DFT results

Q: What does DFT-PBEsol give for KLaSnRuO6 (space group F-43m)?
A: The volume is 12.6 Å³/atom.

Q: What does SCAN give for trigonal Ag₂AuSn (space group P3m1)?
A: The volume is 19.2 Å³/atom.

Task: estimate the DFT (r2SCAN) result for anatase titanium dioxide.
Answer: volume 11.4 Å³/atom
As measured, it has a volume of 11.35 Å³/atom (298 K, diffraction).

Q: What does DFT-PBEsol give for tetragonal AgGaSn (space group I4mm) (+1% biaxial strain in the (001) plane)?
A: The volume is 20.1 Å³/atom.

Task: estimate the MACE-MPA-0 (machine-learned potential) result for cubic ordered Cd₀.₅Zn₀.₅Al₂O₄ (space group F-43m) (+4.5% uniaxial strain along [110]).
Answer: volume 10.4 Å³/atom

Task: estimate the DFT-PBE result for rhombohedral In (indium) (space group R-3m).
Answer: volume 27.5 Å³/atom
Experimentally, In (I4/mmm) has a volume of 26.14 Å³/atom (diffraction).

Q: What does SevenNet-l3i5 (machine-learned potential) give for orthorhombic ordered Ba₀.₅Sr₀.₅ZrO₃ (space group Amm2) (+0.5% uniaxial strain along [001])?
A: The volume is 15.2 Å³/atom.

Q: What does DFT-PBEsol give for half-Heusler titanium cobalt antimonide (-2% biaxial strain in the (111) plane)?
A: The volume is 16.0 Å³/atom.